First-principles data

| crystal | space group | system | theory | remark | result | experiment |
|---|---|---|---|---|---|---|
| 2H-AlCuO2 | P63/mmc | [0001] axis strained uniaxially by -1.5% | hybrid DFT (HSE06) | - | calculated Eg (direct) 3.956 eV | - |
| InN3ScY | P-3m1 | - | LAK | - | calculated band-gap energy 1.21 eV | - |
| Y2PCl3 | P4/mmm | +0.75% biaxial strain in the (100) plane | DFT (PBEsol) | - | lattice constant c 5.270 Å; mass density 3.297 g/cm^3; average nearest-neighbor distance ⟨dNN⟩ 2.667 Å; minimum first-shell distance around Y 2.635 Å; distance from yttrium to the furthest atom in its first coordination sphere 2.756 Å; out-of-plane strain ε⊥ for the (100) orientation -0.136 % | - |
| AlCu2GaO4 | P-3m1 | - | DFT (PBEsol) | - | mean atomic volume 10.4 Å³ per atom | - |
| cubic CaO3Ti | Pm-3m | - | DFT (PBE) | - | a 3.882 Å; mass density 3.858 g/cm^3; average nearest-neighbor distance ⟨dNN⟩ 2.102 Å | a = 3.81 Å (E2_1 (perovskite type), listed as cubic, diffraction); CaO3Ti (Pnma): density = 4.1 g/cm³ (293 K) |
| BiCuOSe | P4/nmm | biaxially strained by -1% in the (110) plane | vdW-DF | - | mean atomic volume 18.8 Å³ per atom | - |
| TiGaO3 | R3c | - | DFT (LDA) | - | formation energy per atom -2.65 eV atom⁻¹ | - |
| NbSiC2 | P63mc | - | SevenNet-0 (machine-learned potential) | doubtful: it relaxed to a cell whose proportions differ from the given one's by over 8% | bulk modulus B 187 GPa | - |
| Rb2O | R-3m | - | DFT (PBE) | - | mean atomic volume 34.6 Å³ per atom | Rb2O (Fm-3m): volume = 25.52 Å³/atom (diffraction) |
| In2Al2AsPSb2 | Pmm2 | -4.5% uniaxial strain along [100] | PET-MAD-S 1.6 (machine-learned potential) | - | mean atomic volume 27.4 Å³ per atom | - |
| InS2Tl-II | - | +2.25% shear deformation between [0001] and [11-20] | DFT (PBEsol) | - | energy relative to the unstrained structure 0.947 meV/atom; shear stress τ 0.617 GPa | - |
| CaO6Sn2Sr | Amm2 | - | DFT (PBEsol) | without LO-TO splitting | highest Γ-point phonon frequency 767 1/cm | - |
| gamma-HTi | P42/mmc | biaxially strained by -1.5% in the (001) plane | DFT (PBE) | - | mean atomic volume 9.8 Å³ per atom | - |
| Si3C2Ge | P3m1 | - | DFT (LDA) | - | formation energy per atom 0.05 eV atom⁻¹ | - |
| S2V | - | freestanding sheet, -0.75% uniaxial strain along the shortest lattice vector | DFT (PBE) | - | EA 5.82 eV | - |
| cubic SrVO3 | Pm-3m | - | DFT (PBEsol) | doubtful: the k-mesh, or the interpolation on it, may be too coarse | total magnetic moment per atom 0.06 μB/atom | - |
| Al4AsSb3 | P-43m | - | DFT (PBEsol) | - | me* 0.17 m_0 | - |
| Cu2PdSn | P21/m | biaxially strained by +1% in the (001) plane | PET-OMAD-S (machine-learned potential) | - | energy relative to the unstrained structure 1.379 meV/atom; mean in-plane stress (negative in compression) 1.520 GPa | - |
| YLuO3 | P3m1 | - | AM05 | - | directionally averaged hole effective mass (harmonic mean) 0.832 m_0; Voigt–Reuss–Hill shear modulus 46.36 GPa; isotropic Young's modulus in the Voigt–Reuss–Hill (VRH) scheme 126.4 GPa; elastic stiffness constant C11 265.1 GPa; elastic stiffness constant C12 152.7 GPa | - |
| BePb2SrTi | P4/nmm | +1.5% equibiaxial strain in (001), other strain components zero | DFT (PBEsol) | doubtful | density of states within about 0.2 eV of the Fermi energy 0.731 states/eV per atom; largest atomic spin magnetic moment 0.794 μ_B | - |
| PbS6Ti2Zr | P4/mmm | - | PET-OMAD-S (machine-learned potential) | - | formation energy per atom -0.86 eV atom⁻¹ | - |
| CoFeSeTe | Pmm2 | biaxially strained by -0.75% in the (001) plane | rev-vdW-DF2 | - | a 3.687 Å; b-axis length 3.695 Å; lattice constant c 5.694 Å; mass density 6.879 g/cm^3; average nearest-neighbor distance ⟨dNN⟩ 2.333 Å; minimum first-shell distance around Te 2.463 Å | - |
| Cd2Hg2S3Se | P3m1 | biaxially strained by -1% in the (11-20) plane | SevenNet-0 (machine-learned potential) | - | mean atomic volume 27.3 Å³ per atom | - |
| Ga2In4SSe5 | - | freestanding sheet, under an in-plane biaxial strain of +1.5% | MACE-MPA-0 (machine-learned potential) | - | energy relative to the unstrained structure 3.644 meV/atom; average in-plane stress σ2D (+ tensile, − compressive) 1.088 N/m | - |